Calculated properties

Q: What does HISS give for Ba2Ga3Si (space group P6/mmm) (-2% biaxial strain in the (11-20) plane)?
A: The calculated energy band gap is 0.0 eV.

Q: What does vdW-DF2 give for Lu4Pt4AlGa (space group C2/m) (remark: doubtful: it includes the strain energy of another functional's geometry)?
A: The Lu2Pt2Al–Lu2Pt2Ga mixing energy (Immm endmembers as reference) is -3.064 meV atom⁻¹.

Task: estimate the r2SCAN result for Y2Pt3Zn (space group R-3m).
Answer: ρab (phonon-limited, 300 K) 38.18 μΩ-cm, phonon-limited resistivity along the c axis at 300 K 15.06 μΩ-cm, EPC constant λ 0.381 and electron mean free path at 300 K 6.187 nm

Task: estimate the HSE06 result for Ba2V2Se2OF2 (space group I4/mmm) (+1.5% uniaxial strain along [100], other dimensions held) (remark: not the ground state).
Answer: largest atomic spin magnetic moment 2.410 Bohr magnetons, energy relative to the unstrained structure 1.991 meV atom⁻¹ and uniaxial stress σ (positive in tension) 2.137 GPa

Task: estimate the HISS result for NbAuLi (space group Cmme) (at 3 GPa).
Answer: N(E) within ~0.2 eV of EF 0.309 states/eV per atom

Q: What does SevenNet-0 (machine-learned potential) give for W3Si4 (space group I4/mmm)?
A: The enthalpy of formation is -0.4 eV/atom.

Task: estimate the HSE06 result for MgAgCl3 (space group R-3).
Answer: calculated Eg^dir 4.687 eV

Q: What does HSE06 give for cobalt diarsenide (space group P2_1/c) (-0.5% uniaxial strain along [010])?
A: The calculated energy band gap is 0.3 eV.
In experiments on unstrained CoAs2 (P21/c), the band gap is 0.35 eV (thermal gap, approximate).

Q: What does LDA give for CuZnScSe3 (space group Cm) (remark: doubtful)?
A: The CBM effective mass is 0.31 m0.

Task: estimate the rev-vdW-DF2 result for Si3C (space group P6_3mc).
Answer: volume per atom 15 Å³ per atom

Q: What does PBEsol give for SrSiNb2O8 (space group C2/m)?
A: The CBM effective mass is 1.80 m0.

Q: What does HSE06 give for NbCoIrSi2 (space group I-4m2) (remark: doubtful: the cells may be in different spin or electronic states, so their differences needn't come from the stated change; without LO-TO splitting)?
A: The highest phonon wavenumber at q = 0 (without LO–TO splitting) is 585 cm^-1.

Q: What does PET-OMAD-S (machine-learned potential) give for CaSnC4N4S4 (space group C2) (on the lattice of CaPbC4N4S4) (remark: without LO-TO splitting)?
A: The highest phonon wavenumber at q = 0 (without LO–TO splitting) is 2023 cm^-1.

Q: What does PBE0 give for zinc oxide (space group R3m)?
A: The calculated energy band gap is 3.2 eV.
As measured, ZnO (wurtzite, P63mc) has a band gap of 3.35 eV (300 K, direct).

Q: What does r2SCAN give for ordered TiIn0.2Al0.8 (space group P4/mmm)?
A: The mass per unit volume is 4.613 g/cm^3, the ⟨dNN⟩ is 2.829 Å, the a-axis lattice constant is 2.850 Å, the c-axis lattice parameter is 20.48 Å and the ⟨d⟩ from the In site to its 12 NNs is 2.969 Å.

Task: estimate the WC result for copper(III) fluoride (space group R-3c) (-1.2% biaxial strain in the (10-10) plane) (remark: without LO-TO splitting).
Answer: highest phonon wavenumber at q = 0 (without LO–TO splitting) 545 cm^-1

Q: What does r2SCAN give for Mn2CoSn (space group F-43m) (-2% biaxial strain in the (111) plane)?
A: The N(E) within ~0.2 eV of EF is 0.358 states/eV per atom, the mean Fermi velocity ⟨vF⟩ is 5.271 10⁵ m/s, the energy relative to the unstrained structure is 9.472 meV atom⁻¹ and the mean in-plane normal stress in the tension-positive convention is -5.028 GPa.

Task: estimate the PET-OMAD-S (machine-learned potential) result for IrPtSi (space group F-43m).
Answer: aggregate compressional wave velocity VP 4.804 km/s, polycrystalline shear wave velocity 2.369 km/s and Debye temperature ΘD from the average sound velocity 323.0 K

Q: What does r2SCAN give for Sc2TaAsO8 (space group Cmmm)?
A: The CBM effective mass is 0.73 m0.

Q: What does optB86b-vdW give for Sr2IrPtCN (space group F222) (remark: doubtful: it includes the strain energy of another functional's geometry)?
A: The enthalpy of formation is -0.5 eV/atom.

Q: What does r2SCAN give for InAlN2 (space group P3m1) (-0.75% uniaxial strain along [0001])?
A: The volume per atom is 13 Å³ per atom.

Task: estimate the PBEsol result for ordered Al0.25Sc0.25In0.5N (space group R-3m).
Answer: reciprocal of the direction-averaged inverse hole effective mass 0.570 m0, shear modulus (VRH average) 116.8 GPa, Hill Young's modulus EH 294.2 GPa, elastic stiffness constant C11 380.4 GPa and elastic stiffness constant C12 132.5 GPa

Task: estimate the r²SCAN+D3(BJ)-ATM result for bcc barium (+3% biaxial strain in the (001) plane).
Answer: volume per atom 66 Å³ per atom
Measurements on unstrained Ba (Im-3m) find a volume of 63.44 Å³/atom (300 K, diffraction).

Q: What does PBEsol give for SrCuNiZn2 (space group Cmcm)?
A: The lowest zone-center optical phonon frequency (negative if imaginary) is 47.11 cm^-1.

Q: What does SevenNet-l3i5 (machine-learned potential) give for K6B2AsP3 (space group P1)?
A: The enthalpy of formation is -0.4 eV/atom.

Task: estimate the r2SCAN result for In3B3As4Sb2 (space group P3m1).
Answer: mass per unit volume 5.649 g/cm^3, ⟨dNN⟩ 2.348 Å, a-axis lattice constant 3.941 Å, c-axis lattice parameter 20.11 Å and ⟨d⟩ from the In site to its 4 NNs 2.603 Å

Q: What does HSE06 give for zircon-type ScPO4 (space group I41/amd)?
A: The calculated energy band gap is 6.6 eV.
As measured, it has an optical gap of 7.5 eV (powder, exciton peak in VUV luminescence excitation spectrum).

Q: What does HSE06 give for SrSnHgO2Cl2 (space group Cm)?
A: The calculated energy band gap is 3.3 eV.

Task: estimate the r2SCAN result for ordered Ba0.5Sr0.5Al2S2Se2 (space group C222) (at 2 GPa).
Answer: lowest zone-center optical phonon frequency (negative if imaginary) 36.22 cm^-1, mean high-frequency relative permittivity 4.614 and polarization-averaged long-wavelength refractive index 2.148

Q: What does SG4 give for NiSe2 (space group P-3m1)?
A: The N(E) within ~0.2 eV of EF is 0.483 states/eV per atom and the mean Fermi velocity ⟨vF⟩ is 4.994 10⁵ m/s.

Q: What does MS2 give for Nb2IrCu (space group P4/mmm)?
A: The enthalpy of formation is -0.2 eV/atom.

Q: What does r²SCANh give for Pb2AlTaO6 (space group P4/mmm)?
A: The calculated Eg^dir is 2.555 eV.